Computed values

compound & space group & case & experiment & functional & result \\
\hline
chalcopyrite CdSiAs2 & I-42d & - & - & r²SCAN & volume per atom 23.9 Å^3/atom \\
Fe13Pt3 & Amm2 & - & - & r²SCAN & magnetic moment 2.40 μ_B/atom \\
Zr4NiCu & I422 & (100) surface, no spin & - & r²SCAN & γ_surf 1.90 J m⁻² \\
211 MAX phase AlCr2C & - & (10-10)-oriented surface & - & r²SCAN & work function φ 4.45 eV \\
intermetallic ThCo2Al10 & Cmcm, #63 & - & - & r²SCAN, from the optical spectrum & Drude plasma frequency 3.00 eV \\
intermetallic La5Pd2Ga3 & Cmcm, #63 & - & - & r²SCAN & formation energy per atom -0.69 eV atom⁻¹ \\
TlGdW2O8 (thallium gadolinium tungsten oxide) & C2/c, #15 & - & - & derived from displacements and Berry phases for the dielectric response (r²SCAN+U) & average frequency of the IR-active modes 98 cm⁻¹ \\
La2ZrO5 (lanthanum zirconium oxide) & Pnma, #62 & temperature: 300 & - & Boltzmann equation in r²SCAN & κ_l,avg at T = 300 K (r²SCAN) 4.84 W m⁻¹ K⁻¹; κ_lat along the lowest-conductivity axis (T = 300 K, BTE, r²SCAN) 3.60 W m⁻¹ K⁻¹; ratio of κ_L in the most conductive direction to that in the least conductive at 300 K (Boltzmann transport, r²SCAN) 2.03; average frequency-normalised phonon linewidth at 300 K (Boltzmann transport, r2SCAN) 2.42 %; fractional contribution of intermode tunnelling to κ_ph at T = 300 K from the phonon Boltzmann equation in r2SCAN 9.41 % \\
Ca3Pd4Ge4 (calcium palladium germanide) & Immm, #71 & - & - & isotropic Eliashberg theory in r²SCAN & T_c (iso. Eliashberg, r2SCAN, incl. any SOC correction) 0.4 K \\
CaNiGe2 (calcium nickel germanide) & Cmcm, #63 & - & - & r²SCAN & formation energy per atom -0.57 eV atom⁻¹ \\
Y4Ir7Si6 (yttrium iridium silicide) & Im-3m, #229 & - & - & r²SCAN, from the Fermi surface & ⟨ħω_p⟩ 2.61 eV \\
ZrSi2O6 & C2/c, #15 & - & - & r²SCAN & magnetic moment 0.00 μ_B/atom \\
LuAuO2 (lutetium gold oxide) & R-3m, #166 & bands: r2scan, direction: fastest, kelvin: 300, field: 300, length: 50 & - & Monte Carlo on r²SCAN's valleys & electron peak velocity v_peak 1.09 10⁷ cm/s; E-field to attain 90% of max. electron velocity 210 kV/cm; field strength at which the electron drift velocity v_d peaks 320 kV/cm; electron drift velocity reduction from E_peak to 2E_peak 21 %; electron drift velocity under an applied field of 300 kV/cm 1.09 10⁷ cm/s; mean electron energy ⟨E⟩ (F = 300 kV/cm) 0.118 eV \\
pseudobrookite-type TiAl2O5 & - & - & - & Boltzmann equation in the hybrid HSE06 & fractional contribution of the wave-like channel to κ_ph at T = 300 K (BTE, HSE06 force constants) 7.71 %; phonon ⟨Γ/ω⟩ at 300 K (HSE06, BTE) 2.78 % \\
Zr3O3N2 & Cmcm & - & - & r²SCAN & calculated minimum direct band gap 3.40 eV \\
Hg5Se4S & R3m & - & - & r²SCAN+rVV10 & volume per atom 28.3 Å^3/atom \\
LuWN2 (lutetium tungsten nitride) & Pnma, #62 & - & - & r²SCAN+rVV10 & calculated density 14.13 g/cm³; decomposition energy (negative if stable) -29 meV/atom; cohesive energy per atom 7.02 eV atom⁻¹; total density of states (TDOS) at E_F 0.06 per eV per atom \\
Pm4HgS2 & Cmcm & - & - & r²SCAN+rVV10, from the optical spectrum & Drude plasma frequency 2.68 eV \\
stannite CuZn2GaSe4 & I-42m & - & - & r²SCAN+rVV10 with independent particles and HSE06's gap, at long wavelengths & Δn(ω→0) in the IPA 0.025; independent-particle refractive index in the long-wavelength limit 2.63 \\
SrNb4O10 & P1 & - & - & r²SCAN & calculated density 5.41 g/cm³; decomposition energy (negative if stable) 135 meV/atom; cohesive energy per atom 6.57 eV atom⁻¹ \\
Hf3Te2 & I4/mmm & - & - & r²SCAN+rVV10 & volume per atom 24.8 Å^3/atom \\
intermetallic La2CoSn4 & Amm2, #38 & - & - & r²SCAN & magnetic moment 0.00 μ_B/atom \\
Sc2Pt3Si2 (scandium platinum silicide) & Pbam, #55 & - & volume 15.87 Å³/atom (298 K, diffraction) & r²SCAN & volume per atom 16.0 Å^3/atom \\
Hg5Te4Se & R3m & - & - & r²SCAN+rVV10 & volume per atom 33.6 Å^3/atom \\
LaO(O2) & Cmcm & - & - & r²SCANh & volume per atom 13.4 Å^3/atom \\
intermetallic La2Rh2Sn & C2/c, #15 & (11-3)-oriented surface & - & r²SCAN & work function φ 3.24 eV \\
Sc5Ni2Al3 & Cmcm & - & - & r²SCAN & magnetic moment 0.00 μ_B/atom \\
intermetallic TiW7 & R-3m, #166 & spin-orbit: if heavy & - & Ziman's formula (on r²SCAN's electron-phonon coupling, with PBEsol's spin-orbit correction) & d ln ρ_e-ph/dT at T = 300 K (r2SCAN, SOC-corrected where applicable) 0.376 % per K \\
Sr3In2P4 & C2/c & - & - & r²SCAN & κ_L along a at 300 K (BTE, r2SCAN) 1.27 W m⁻¹ K⁻¹; κ_lat,b (300 K, BTE, r2SCAN) 1.14 W m⁻¹ K⁻¹; κ_L along c at 300 K (r2SCAN-BTE) 1.15 W m⁻¹ K⁻¹; phonon mean free path at 50% cumulative lattice thermal conductivity at 300 K (BTE, r2SCAN) 22.4 nm; Tr(κ_L)/3 of the isotopically pure material at 300 K (BTE, r2SCAN functional) 1.19 W m⁻¹ K⁻¹; 4-phonon to total scattering rate ratio for heat-carrying modes (phonon BTE, r2SCAN, 300 K) 20.7 % \\
Mg3SeS2 & Cc, #9 & - & - & HSE06, with r²SCAN's spin-orbit correction & calculated photodiode band gap 4.02 eV \\
Y3Co2Ge7 (yttrium cobalt germanide) & Cmmm, #65 & - & - & r²SCAN & elastic shear modulus 51 GPa; Young's modulus of elasticity 132 GPa \\
intermetallic Hf3Zn5 & Cmcm, #63 & - & - & G0W0@r²SCAN & inelastic lifetime τ of 2 eV electrons in the G0W0 approximation 5.13 fs; λ_IMFP of electrons at an energy of 2 eV (G0W0) 1.6 nm; λ_IMFP of electrons at an energy of 5 eV (G0W0) 0.4 nm; inelastic lifetime τ of 2 eV holes in the G0W0 approximation 3.0 fs; hot-hole inelastic mean free path λ_h at 2 eV from one-shot GW 1.4 nm \\